Zn6SeTe5 in P3m1, +2% uniaxial strain along [1-100]
functional: PBEsol
a: 4.291 angstrom
lattice parameter c: 20.81 angstrom
density ρ: 5.629 g/cm³
mean nearest-neighbor separation: 2.584 angstrom
shortest bond length from Te to its first coordination sphere: 2.616 angstrom
longest Te–X distance (X = first-shell neighbor): 2.638 angstrom

RuCoAl2 in P4/mmm
functional: LDA
average volume per atom: 12.0 Å3/atom

NaLiSe in F-43m, (001)-plane biaxial strain: -2.25%
functional: LDA
CBM effective mass: 0.25 m0

ReRu<sub>3</sub> in P6<sub>3</sub>/mmc, (10-10)-plane biaxial strain: +1.5%
functional: PBE
calculated band-gap energy: 0.00 eV

Sr2LaTaP4 in C2/m
functional: LAK
density of states within about 0.2 eV of the Fermi energy: 0.095 states/eV per atom

Mg<sub>14</sub>ZnAl in Amm2
functional: PBE
a: 10.11 angstrom
b: 6.325 angstrom
lattice parameter c: 10.91 angstrom
density ρ: 2.060 g/cm³
mean nearest-neighbor separation: 3.062 angstrom

Cd<sub>3</sub>STe<sub>2</sub> in I-4m2
functional: PBE
formation enthalpy: -0.49 eV/atom

RbMnTe<sub>2</sub> in I-4m2, (100)-plane biaxial strain: +1%
functional: PET-OMat-S (machine-learned potential)
average volume per atom: 35.7 Å3/atom

PtSi in P63mc
functional: PW91
formation enthalpy: -0.38 eV/atom
experiment: PtSi (Pnma): formation enthalpy -120 kJ/mol (298.15 K)

2H-copper aluminum oxide, (0001)-plane biaxial strain: -1.2%
functional: PBEsol+D3(BJ)
wavenumber of the lowest-lying optical phonon at the Brillouin zone centre (negative if imaginary): 72.42 cm-1
average high-frequency dielectric constant: 5.892
experiment: unstrained CuAlO2 (R-3m): electronic permittivity 5.1 (single crystal, in the basal plane, fit to refractive-index dispersion from interference fringes)

CuMnP in P4/nmm, +2.4% [100] uniaxial strain
functional: PBEsol
density of states within about 0.2 eV of the Fermi energy: 0.297 states/eV per atom
largest atomic spin magnetic moment: 2.773 Bohr magnetons

BiSbSTe<sub>2</sub> in R3m
functional: r2SCAN+D4
calculated band-gap energy: 1.02 eV

ordered GeS<sub>0.5</sub>Se<sub>0.5</sub>, atomically thin sheet
functional: HSE06
E<sub>vac</sub> − E<sub>CBM</sub>: 2.96 eV

Mg<sub>3</sub>CdN<sub>2</sub>I<sub>2</sub> in Cmm2, +0.8% [010] uniaxial strain
functional: PBEsol
calculated band-gap energy: 0.96 eV

ordered In<sub>0.75</sub>Ga<sub>0.25</sub>Sb in R3m
functional: PET-OMat-S (machine-learned potential)
bulk modulus B<sub>0</sub>: 38 GPa

Ti3Cu2Al2 in I4mm
functional: r2SCAN
calculated band-gap energy: 0.00 eV